Simulation summary

CrRaF$_{6}$ (R$\bar{3}$m); HSE06; net magnetic moment μ 0.25 μB per atom
CrCsTe$_{2}$ (R3m); MN15; net magnetic moment μ 0.75 μB per atom
NiPt$_{4}$Fe$_{4}$ (I4/mmm), under 8 GPa; PBEsol; net magnetic moment μ 1.44 μB per atom
Pb$_{4}$CrS$_{2}$Te$_{3}$ (I4mm); PBEsol; net magnetic moment μ 0.39 μB per atom
PtNiLa$_{2}$O$_{6}$ (P2$_{1}$/c), magnetic moments reversed on every other (001) plane; HSE06; net magnetic moment μ 0.00 μB per atom
VCa$_{2}$O$_{4}$ (I$\bar{4}$2d), magnetic moments reversed on every other (001) plane; PBEsol+U; net magnetic moment μ 0.00 μB per atom
Ni$_{9}$PdFeMn (P4mm); LDA (VWN); net magnetic moment μ 0.92 μB per atom
L12 Pt$_{3}$Fe, +1.6% (001) biaxial strain; LDA (remark: not the ground state); net magnetic moment μ 1.03 μB per atom [observed: unstrained Pt3Fe (disordered, Fm-3m): saturation moment per atom 1 μB (disordered by plastic deformation, 24.9 at.% Fe)]
CuCo$_{7}$Ta$_{3}$W (P3m1); r2SCAN; net magnetic moment μ 0.87 μB per atom
AlFe$_{2}$BiO$_{6}$ (P4/mmm); PBEsol; net magnetic moment μ 0.53 μB per atom
MnPdLaGe$_{2}$ (I$\bar{4}$m2), magnetic configuration: parallel; MS-PBEl; net magnetic moment μ 0.79 μB per atom
FeWTa$_{2}$ (P4/mmm), magnetic moments reversed on every other (110) plane; r2SCAN; net magnetic moment μ 0.00 μB per atom
GaFe$_{5}$Si$_{2}$ (I4/mmm); LDA; net magnetic moment μ 0.35 μB per atom
NbRh2Fe (P4/mmm); PBEsol+SOC; net magnetic moment μ 0.78 μB per atom
Cu$_{5}$In$_{4}$Co (P3m1), at the lattice parameters of CoAg$_{4}$Cu$_{5}$; r2SCAN; net magnetic moment μ 0.16 μB per atom
SnNi$_{2}$Rh (P4/mmm); PBEsol+SOC; net magnetic moment μ 0.11 μB per atom
Al$_{4}$Pd$_{2}$Mn (R$\bar{3}$m), ferromagnetic; PBEsol; net magnetic moment μ 0.27 μB per atom
Ni$_{2}$Fe$_{3}$ (P$\bar{3}$m1); rSCAN; net magnetic moment μ 2.10 μB per atom [observed: Fe0.6Ni0.4 (alloy, Fm-3m): saturation moment per atom 1.673 μB (5 K, SQUID magnetometry)]
MoV$_{2}$S$_{6}$ (P$\bar{6}$m2); HSE06; net magnetic moment μ 0.22 μB per atom
Pt$_{6}$CrNb (P$\bar{6}$m2); LDA; net magnetic moment μ 0.37 μB per atom
FeHf$_{2}$N (P6$_{3}$/mmc), at the lattice parameters of Hf$_{2}$GaN; LDA (VWN); net magnetic moment μ 0.26 μB per atom
V$_{3}$S$_{2}$Se$_{4}$ (P3m1); r2SCAN; net magnetic moment μ 0.32 μB per atom
RuCs$_{2}$Cl$_{5}$Br (I4mm); AM05; net magnetic moment μ 0.22 μB per atom
CdCuMn$_{2}$ (F$\bar{4}$3m); MVS; net magnetic moment μ 0.02 μB per atom
PdFe$_{4}$Hf (F$\bar{4}$3m); LDA; net magnetic moment μ 1.04 μB per atom
SnCoMn$_{2}$ (F$\bar{4}$3m), under 15 GPa; PBEsol; net magnetic moment μ 0.75 μB per atom [observed: SnCoMn2 (F-43m) at ambient pressure: saturation moment per atom 0.745 μB (polycrystal, 5 K, SQUID)]
InMoMg$_{2}$O$_{6}$ (R3), +2% (0001) biaxial strain; LDA; net magnetic moment μ 0.10 μB per atom
Pd$_{3}$Co (P4/nmm); HISS; net magnetic moment μ 0.76 μB per atom [observed: Pd3Co (phase not stated): saturation moment per atom 0.85 μB (extrapolated to 0 K and infinite field, magnetic induction)]
Mn4Fe3Al (Immm); PBEsol (remark: doubtful); net magnetic moment μ 0.87 μB per atom
PbFe$_{5}$ (P4/mmm); AM05; net magnetic moment μ 2.17 μB per atom
FeNi3Si2 (P-6m2); r2SCAN; net magnetic moment μ 0.35 μB per atom
HfVSeTe3 (Pm); r2SCAN; net magnetic moment μ 0.24 μB per atom